DFT results

We ran HSE06+D3 on GaMg2AgSe4 (Pmn2_1) and found that its calculated bandgap energy is 2.70 eV.
We ran DFT (r2SCAN) on CsAlSeS (P21/c) (temperature: 300) and found that its lattice thermal conductivity along the most conductive direction at 300 K (BTE, r2SCAN) is 2.10 W/(m·K), its lattice contribution to the thermal conductivity at 300 K (directional average, single isotope per element, r2SCAN + BTE) is 0.98 W/(m·K), its four-phonon scattering fraction for heat-carrying modes at 300 K from the Boltzmann transport equation with r2SCAN is 21.0 %, its mean free path above which phonons carry half of the heat at 300 K (Boltzmann transport, r²SCAN) is 5.2 nm, its κ_ph,a (300 K, r2SCAN BTE) is 0.65 W/(m·K) and its phonon thermal conductivity along b at 300 K from r²SCAN Boltzmann transport calculations is 0.34 W/(m·K).
When Ti4O5N2 (P-1) is calculated with hybrid DFT (HSE06), the calculated bandgap energy is 2.76 eV.
We ran a fit to the RPA's screening (on r²SCAN's bands) on RuTiTe (F-43m) and found that its range-separation parameter is 1.43 Å⁻¹.
When Mn5CuLiTe8 (P3m1) (wavelength: 633, thickness: 10) is calculated with r²SCAN, from the optical spectrum, the ω_p,intra is 1.76 eV.
We ran PBE0 on ReCsO4 (Cmc2_1) and found that its electronic part of the relative permittivity (ε_el) is 2.33, its lowest optical phonon frequency at Γ is -4 cm^-1 and its max. Gamma-point phonon frequency (incl. LO/TO splitting) is 1032 cm^-1.
When InGaP2 (Pmc21) is calculated with r²SCAN+rVV10, the calculated E_g^dir is 1.44 eV. Experiment gives InGaP2 (alloy, F-43m) a band gap of 1.9 eV (295 K).
When Ge4Te3Se (P63mc) is calculated with r²SCAN+rVV10, the compression modulus is 29 GPa.
When PaB12 (P6_3/mmc) is calculated with DFT (r2SCAN), the D_calc is 5.69 g/cm³, the energy relative to the most stable decomposition products is 100 meV/atom, the cohesion energy is 6.41 eV per atom and the DOS at the Fermi level is 0.20 per eV per atom.
When Sr2NbO4 (I4/mmm) is calculated with r²SCAN+rVV10, the 633 nm reflectivity contrast between light polarizations is 8 points.
We ran DFT (r2SCAN) on layered LiCoO2 (R-3m) and found that its shear modulus μ is 102 GPa and its E-modulus is 254 GPa. As measured, it has a shear modulus of 80 GPa (pulse-echo ultrasound) and a Young's modulus of 191 GPa (nanoindentation).
When a (010)-oriented surface of In3Y7N2 (Cmmm) is calculated with DFT (r2SCAN), the E_vac − E_F is 3.20 eV.